Simulation summary

We ran WC on ordered Ga0.6Al0.4As (I-4m2) and found that its computed smallest direct gap is 0.868 eV. When Ga0.6Al0.4As (alloy, F-43m) is measured, the band gap is 1.92 eV (film, 296 K, band-edge photoluminescence peak energy, composition by AES).

When YbZnSbF (P4/nmm) is calculated with r2SCAN (remark: 4f levels left out), the computed smallest direct gap is 0.624 eV.

We ran r2SCAN on K2PdHg2Cl8 (C2/m) and found that its computed smallest direct gap is 1.941 eV.

When LaF3 (P63/mmc) (ε_[0001] = -2%, uniaxial) is calculated with GW (G0W0@PBEsol), the computed smallest direct gap is 10.75 eV and the median optical transition energy is 16.26 eV. Measurements on unstrained LaF3 (P-3c1) find an optical gap of 10.1 eV (295 K, synchrotron VUV absorption edge).

We ran r2SCAN on ScGaAl2O6 (P-3m1) (+1.5% uniaxial strain along [0001]) and found that its computed smallest direct gap is 4.123 eV.

When BaCu2S2 (I4/mmm) (+5.4% shear strain between [001] and [100]) is calculated with PBE0, the computed smallest direct gap is 1.555 eV. Experiment gives unstrained BaCu2S2 (α, Pnma) a band gap of 2.3 eV.

When orthorhombic SiS2 (ε = +2% along [001], all other strain components zero) is calculated with rev-vdW-DF2 (remark: doubtful: it relaxed to a cell whose proportions differ from the given one's by over 8%), the computed smallest direct gap is 2.876 eV.

We ran TM on AlTiTaO6 (P42nm) and found that its computed smallest direct gap is 2.109 eV.

When HfZr2S3Se3 (Cm) (biaxially strained by +1.6% in the (001) plane, cell otherwise fixed) is calculated with rev-vdW-DF2, the computed smallest direct gap is 0.852 eV.

When C6H6BFO2 (P21/c) ((010) in-plane biaxial strain of +1%) is calculated with RS-DDH, the computed smallest direct gap is 6.659 eV.

We ran GW (G0W0@r2SCAN) on Pb3SSeTe (Imm2) and found that its computed smallest direct gap is 0.778 eV.

When CsCuF6 (R-3) (on the lattice of CsAuF6) is calculated with RS-DDH, the computed smallest direct gap is 5.144 eV.